DFT results

| Crystal | Symmetry | System | expt. | Theory | Remark | Result |
|---|---|---|---|---|---|---|
| NiAgIr6 | P4/mmm | - | - | r2SCAN-L | - | magnetization M 0.44 Bohr magnetons per atom |
| hexagonal diamond Si | P63/mmc | under biaxial strain of -1.2% in the (11-20) plane | - | r2SCAN | - | (11-20) out-of-plane strain 0.574 % |
| MgHg5S6 | R32 | - | - | PBEsol | doubtful: it relaxed to a cell whose proportions differ from the given one's by over 8% | C44 16.47 GPa; polycrystalline Poisson's ratio ν (Hill average) 0.381; longitudinal wave velocity of the polycrystalline aggregate 3.646 km s⁻¹; shear sound speed (polycrystalline) 1.597 km s⁻¹; Debye temperature (elastic) 187.4 K |
| bixbyite-type Ni2O3 | - | - | - | r2SCAN | - | lowest optical phonon frequency at Γ (imaginary shown as negative) 148.8 cm⁻¹ |
| Sc6C2N | C2/m | - | - | PET-OMat-S (machine-learned potential) | - | formation energy per atom -0.77 eV/atom |
| Hf2Zr3N4 | P-3m1 | - | - | r2SCAN | - | cell volume per atom 13.2 Å3/atom |
| WNbSi3C5 | P3m1 | - | - | GAM | - | DOS near E_F (about ±0.2 eV) 0.321 states/eV per atom |
| Ag2GeS3 | Cmc21 | - | volume = 22.06 Å³/atom (diffraction) | SOGGA | - | cell volume per atom 21.2 Å3/atom |
| ordered CdSe0.8Te0.2 | I4/mmm | - | - | MACE-MPA-0 (machine-learned potential) | without LO-TO splitting | ω_max(Γ) 144 cm⁻¹ |
| C10H12O8 | P-1 | at a pressure of 6 GPa | - | r2SCAN+D3(BJ) | - | electron effective mass m* 3.61 m_0 |
| KHCO3 | P-1 | - | - | HSE06 | - | theoretical E_g^dir 7.278 eV |
| Lu4ZrAg5 | P4/mmm | lattice parameters set to Sc4ZrAg5 values | - | PET-OMat-S (machine-learned potential) | - | G_Hill 32.23 GPa; Hill Young's modulus E_H 88.34 GPa; C11 135.2 GPa; C12 102.4 GPa; C13 102.6 GPa; C33 135.4 GPa |
| Fe8Co4PbGe3 | P-43m | - | - | SevenNet-l3i5 (machine-learned potential) | - | bulk modulus B_0 123 GPa |
| Cu2VGaO4 | P-6m2 | - | - | r2SCAN | - | density ρ 5.923 g/cc; mean nearest-neighbor separation 1.882 angstrom; unit-cell edge length a 2.959 angstrom; cell length c 23.05 angstrom; average distance from the V site to its 6 nearest neighbors 2.012 angstrom |
| Ag3In4Sn | P4mm | - | - | MACE-MPA-0 (machine-learned potential) | without LO-TO splitting | ω_max(Γ) 104 cm⁻¹ |
| CsMoSO6 | P312 | - | - | PBEsol | - | DOS near E_F (about ±0.2 eV) 0.255 states/eV per atom; spin polarization near E_F 11.75 %; highest spin moment of any atom 0.155 μ_B |
| Mg8SeTe7 | Fmm2 | -0.75% biaxial strain in the (100) plane | - | PBEsol | - | hole effective mass m_h* harmonically averaged over directions 0.429 m_0; strain energy 0.671 meV per atom; direction-averaged in-plane stress σ_ip (positive for tension) -0.428 GPa |
| Cs3Na3Sb2 | P3m1 | on the lattice of Cs3Na3Bi2 | - | r2SCAN | - | theoretical E_g 0.45 eV |
| Ta3Co5 | Cmmm | - | - | r2SCAN | - | reflectivity at 589 nm 56.93 %; refractive index at 589 nm 4.458; extinction coefficient at 589 nm 3.407; refractive index at 193 nm 1.181; extinction coefficient at 193 nm 2.792 |
| BeZnSeTe | Pmm2 | - | - | GW (G0W0 from PBEsol) | - | theoretical E_g 2.28 eV |
| RbCuCaS2 | Cmme | - | - | r2SCAN | - | hole effective mass m_h* harmonically averaged over directions 1.988 m_0 |
| Ti3NbSi2 | Fmm2 | - | - | OFR2 | - | DOS near E_F (about ±0.4 eV) 0.595 states/eV per atom |
| W2CoAg | Pmm2 | at a pressure of 2 GPa | - | PBEsol | - | cell volume per atom 14.2 Å3/atom |
| CsBrF2 | P63/mmc | - | - | PBEsol | - | formation energy per atom -1.87 eV/atom |